First-principles data

Crystal  Space group  System  experiment  Method  Remark  Theoretical electronic band gap [eV]
rhombohedral AuNiTe2  R-3m  fixed AgNiTe2 cell  -  r2SCAN  -  0.0
tetragonal HfAlC2  P4/mmm  -1.2% uniaxial deformation along [001]  -  HSE06  -  0.0
Ta2NiAl3  R-3m  -  -  HSE06  -  0.0
monoclinic Lu3HfPd4  Cm  -  -  PBEsol  -  0.0
tetragonal AuBGeO4  I-4  -  -  r²SCAN0  -  3.0
LiZn2AlO4  I-42m  -  -  TM  -  2.4
hexagonal CaAuAs  P-6m2  -  -  MN12-SX  -  0.0
trigonal Be3Hg5S6Se2  P3m1  -  -  AK13  -  0.4
InBiTa2O8  P-1  -0.8% biaxial strain in the (001) plane  -  HSE06  -  4.5
Sr2GeSe4  Ama2  -  band gap 2.0 eV (optical)  GAM  -  2.0
monoclinic ScInNb2O8  P2  -  -  LDA  -  3.4
B1 CsF  -  -  band gap 9.9 eV (rocksalt)  LDA  -  5.1
antiperovskite Mg3NAs  Pm-3m  pressurized to 2.5 GPa  -  HSE06  -  2.3
monoclinic Ga2B2As2PSb  P2  -  -  PBEsol  -  0.0
monoclinic LuAs2P  Pm  fixed LaAs2P cell  -  HSE06  doubtful  0.3
monoclinic Hg2At3Br  Cm  -  -  HSE06+D3(BJ)  -  2.2